La5Si3 (I4/mcm): theory against experiment

Density. Calculations give 6.062 g/cm³ with PBEsol, 5.71 g/cm³ with r²SCAN and 5.79 g/cm³ with PBE. In the lab it is 5.828 g/cm³ (X-ray).

Volume. Calculations give 28.02 Å³/atom with PBE0, 27.9 Å³/atom with r²SCAN+rVV10, 25.89 Å³/atom with LDA, 28.57 Å³/atom with revPBE, 26.6 Å³/atom with PBEsol, 27.33 Å³/atom with MS2, 28.19 Å³/atom with HSE06, 27.93 Å³/atom with PET-OMat-S (machine-learned potential), 26.16 Å³/atom with HSE06+D3, 27.43 Å³/atom with PET-MAD-S 1.6 (machine-learned potential), 27.72 Å³/atom with r²SCAN+D3, 27.93 Å³/atom with PBE, 28.82 Å³/atom with RPBE and 28.32 Å³/atom with r²SCAN. In the lab it is 28.05 Å³/atom (diffraction).

Lattice constant c. Calculations give 14.02 Å with SCAN, 13.56 Å with PBEsol, 13.91 Å with r²SCAN+rVV10, 13.68 Å with vdW-DF3-opt2, 14.07 Å with r²SCAN0, 13.38 Å with LDA, 13.72 Å with MS2, 14 Å with r²SCANh, 13.94 Å with PBE0, 13.58 Å with AM05, 14.38 Å with BLYP, 14.04 Å with r²SCAN, 13.58 Å with PBE+D3 and 13.91 Å with PBE. Experiment gives 14.04 Å (Cr5B3 type) and 14.107 Å (diffraction).

Band gap. Calculations give 0.00 eV with PBEsol, 0.00 eV with r²SCAN, 0.00 eV with LDA, 0.00 eV with AM05, 0.00 eV with r²SCAN+D3(BJ) and 0.00 eV with PBE. Experiment gives 0 eV (a metal, no gap).

Lattice constant a. Calculations give 8.029 Å with r²SCAN, 7.869 Å with LDA, 7.923 Å with PBEsol, 7.982 Å with MS2, 7.942 Å with vdW-DF-cx, 8.033 Å with r²SCAN0, 8.007 Å with HSE06, 8.019 Å with optB88-vdW, 8.204 Å with vdW-DF2, 8.021 Å with PBE0, 7.925 Å with PBE+D3, 7.92 Å with AM05, 8.014 Å with PBE and 7.995 Å with r²SCAN+D3. In the lab it is 7.95 Å (Cr5B3 type) and 7.976 Å (diffraction).